Compound	Symmetry	System	experiment	Method	Remark	Result
trigonal NbMoCN	P3m1, #156	-	-	GGA-PBE	-	N(E) within ~0.2 eV of EF 0.295 states/eV per atom; mean carrier speed at the Fermi energy 3.413 10⁵ m/s
HfNbS4	-	sheet, biaxial in-plane strain ε = -1%	-	LDA	-	N(E) within ~0.2 eV of EF 0.345 states/eV per atom; strain energy 2.508 meV/atom; mean in-plane 2D stress (positive = tensile) -1.162 N/m
cubic La3Tl	Pm-3m, #221	-	-	GGA-PBE	-	N(E) within ~0.2 eV of EF 1.498 states/eV per atom; mean carrier speed at the Fermi energy 2.751 10⁵ m/s
tetragonal LuNi2Si2	I4/mmm, #139	-	-	WC	-	N(E) within ~0.2 eV of EF 0.594 states/eV per atom
rhombohedral HgNO3	R3m, #160	-	-	r²SCAN	-	N(E) within ~0.2 eV of EF 0.246 states/eV per atom
orthorhombic NbTiN	Pmn21, #31	-	-	GGA-PBEsol	-	N(E) within ~0.2 eV of EF 0.403 states/eV per atom
trigonal NbMoN2	P-3m1, #164	at 10 gigapascals	-	WC	-	N(E) within ~0.2 eV of EF 0.378 states/eV per atom; mean carrier speed at the Fermi energy 6.303 10⁵ m/s
cubic MgZr3	Pm-3m, #221	-	-	r²SCAN	-	N(E) within ~0.2 eV of EF 1.050 states/eV per atom; mean carrier speed at the Fermi energy 2.299 10⁵ m/s
CuZr	Pm-3m	-1.5% biaxial strain in the (111) plane	-	revPBE	-	N(E) within ~0.2 eV of EF 1.253 states/eV per atom; mean carrier speed at the Fermi energy 3.053 10⁵ m/s; spin polarization around the Fermi energy -9.04 %; maximum spin magnetic moment on a single atom 0.292 Bohr magnetons
orthorhombic TaTiO4	Cmmm, #65	-	-	r²SCAN	-	N(E) within ~0.2 eV of EF 0.417 states/eV per atom; spin polarization around the Fermi energy 73.10 %; maximum spin magnetic moment on a single atom 0.578 Bohr magnetons
orthorhombic LiAg3Pd2H4	Amm2, #38	-	-	r²SCAN	-	N(E) within ~0.2 eV of EF 0.111 states/eV per atom
trigonal Ge5Si2C	P3m1, #156	+0.5% equibiaxial strain in (0001)	-	GFN1-xTB (tight binding)	-	N(E) within ~0.2 eV of EF 0.165 states/eV per atom; strain energy 0.626 meV/atom; average of the two in-plane principal stresses (tension taken as positive) 0.876 GPa
hexagonal Pd4GeTi	P-6m2, #187	at 6 gigapascals	-	SCAN	-	N(E) within ~0.2 eV of EF 0.656 states/eV per atom
D022 MoAl3	-	-	-	GGA-PBE	-	N(E) within ~0.2 eV of EF 0.746 states/eV per atom; mean carrier speed at the Fermi energy 3.178 10⁵ m/s
orthorhombic CdSn3O4	Pmm2, #25	-	-	GGA-PBEsol	doubtful	N(E) within ~0.2 eV of EF 0.104 states/eV per atom
rhombohedral Rh2Pt	R32, #155	-	-	GGA-PBEsol	-	N(E) within ~0.2 eV of EF 1.974 states/eV per atom
tetragonal BaAl4	I4/mmm, #139	-	-	LAK	-	N(E) within ~0.2 eV of EF 0.236 states/eV per atom
rhombohedral VWCN	R3m, #160	-	-	GGA-PBE	-	N(E) within ~0.2 eV of EF 0.452 states/eV per atom; mean carrier speed at the Fermi energy 4.439 10⁵ m/s; Drude plasma energy ħω_p averaged over directions 5.101 eV; intraband plasma energy for polarisation parallel to the basal plane 5.961 eV; Drude ħω_p (c-axis component) 2.644 eV; product of resistivity and electron mean free path, averaged over directions 9.342 10⁻¹⁶ Ω m²
InGaSbI	P3m1	-	-	GGA-PBE	-	N(E) within ~0.2 eV of EF 0.367 states/eV per atom
monoclinic Al2Cu	C2/m, #12	-	-	rSCAN	-	N(E) within ~0.2 eV of EF 0.262 states/eV per atom
L12 Ni3Mn	-	-	ordered moment 3.2 μB (for Mn, ordered alloy)	GGA-PBEsol	-	N(E) within ~0.2 eV of EF 1.138 states/eV per atom; mean carrier speed at the Fermi energy 2.185 10⁵ m/s; spin polarization around the Fermi energy 10.90 %; maximum spin magnetic moment on a single atom 3.076 Bohr magnetons
CsCl-type AuZn	-	-2% equibiaxial strain in (001)	-	GGA-PBE	-	N(E) within ~0.2 eV of EF 0.243 states/eV per atom; mean carrier speed at the Fermi energy 14.45 10⁵ m/s; strain energy -0.658 meV/atom; average of the two in-plane principal stresses (tension taken as positive) -0.699 GPa
GeSb2Te4	R-3m	-	-	GGA-PBEsol	doubtful	N(E) within ~0.2 eV of EF 0.327 states/eV per atom
hexagonal CaPb2	P63/mmc, #194	-3% equibiaxial strain in (0001)	-	r2SCAN+SOC	-	N(E) within ~0.2 eV of EF 0.359 states/eV per atom; strain energy 14.03 meV/atom; average of the two in-plane principal stresses (tension taken as positive) -1.189 GPa
hexagonal HfN	P63/mmc, #194	+2.4% uniaxial deformation along [0001]	-	r²SCAN	-	N(E) within ~0.2 eV of EF 0.275 states/eV per atom; strain energy 10.97 meV/atom; uniaxial stress (+ tensile, − compressive) 12.62 GPa
Fe4Co	R-3m	-3.6% biaxial strain in the (0001) plane, other dimensions held	-	GGA-PBEsol	doubtful	N(E) within ~0.2 eV of EF 1.477 states/eV per atom; strain energy 72.01 meV/atom; average of the two in-plane principal stresses (tension taken as positive) -35.72 GPa
orthorhombic WSiC2	Pmn21, #31	+1.5% equibiaxial strain in (010)	-	LDA	-	N(E) within ~0.2 eV of EF 0.432 states/eV per atom
hexagonal TcN	P63/mmc, #194	-1.2% equibiaxial strain in (0001)	-	GGA-PBE	-	N(E) within ~0.2 eV of EF 0.570 states/eV per atom; mean carrier speed at the Fermi energy 6.000 10⁵ m/s; strain energy 2.735 meV/atom; average of the two in-plane principal stresses (tension taken as positive) -4.599 GPa
tetragonal ordered RuGe0.5Si0.5	P4/mmm, #123	at 8 gigapascals	-	GGA-PBE	-	N(E) within ~0.2 eV of EF 0.149 states/eV per atom; mean carrier speed at the Fermi energy 8.943 10⁵ m/s
orthorhombic IrPtGeSi	Pmn21, #31	-	-	GGA-PBEsol	-	N(E) within ~0.2 eV of EF 0.143 states/eV per atom
body-centered cubic Mo	-	-	shear modulus 117 GPa (297 K), Young's modulus 330 GPa (annealed), C11 460 GPa (single crystal, 293 K, ultrasonic), C12 163 GPa (body-centered cubic, quoted earlier experiment)	GGA-PBEsol	-	N(E) within ~0.2 eV of EF 0.615 states/eV per atom; mean carrier speed at the Fermi energy 8.057 10⁵ m/s; G_VRH 126.4 GPa; isotropic Young's modulus in the Voigt–Reuss–Hill (VRH) scheme 329.8 GPa; C11 496.5 GPa; C12 173.5 GPa
monoclinic Pt2PdNiSi4	Pm, #6	-1.2% equibiaxial strain in (100)	-	GGA-PBEsol	-	N(E) within ~0.2 eV of EF 0.292 states/eV per atom